## Ge2SnF8, atomically thin sheet
vdW-DF2 results
ionization energy: 7.7 eV

## Ag2CaSrAs2 (space group P-3m1), (11-20) surface plane, 8.9 Å film
HISS results
ionization energy: 4.0 eV

## MnNaCs2H6 (space group P-3m1), (11-20) surface plane, 9.3 Å film
HSE06 results
ionization energy: 3.0 eV

## CdI2-type CaI2 (space group P-3m1), sheet, 1 layer
r²SCAN+D3(BJ) results
ionization energy: 7.0 eV

## ScY3C2Se2 (space group P3m1), (11-20) surface plane, 5.5 Å film
HSE06 results
ionization energy: 4.0 eV

## cubic cesium potassium antimonide, (1 1 0) surface plane, 6.0 Å film
PBEsol results
ionization energy: 2.1 eV
experiment: CsK2Sb (Fm-3m): ionisation energy = 1.93 eV (film, photoemission spectral response)

## RhAgRb2Cl6 (space group P-3m1), (10-10) surface plane, 12.0 Å film
LDA results
ionization energy: 5.0 eV

## ordered MoSe1.5Te0.5, atomically thin sheet
HSE06 results
remark: doubtful
ionization energy: 5.8 eV

## ordered Hf0.75Zr0.25S2, Se_S (next to 2 Hf and 1 Zr) in a sheet, 1 in 24
N12-SX results
ionization energy: 6.9 eV

## Li2KF3 (space group I4/mmm), (1 0 0) surface plane, 3.8 Å film
r²SCAN+D3(BJ) results
ionization energy: 7.5 eV

## BiLuO4 (space group P2_1/c), (0 0 1) surface plane, 7.6 Å film
PBEsol results
ionization energy: 6.2 eV

## CaZnAs (space group C2/m), (010) surface, 4.2 Å film
TM results
ionization energy: 3.1 eV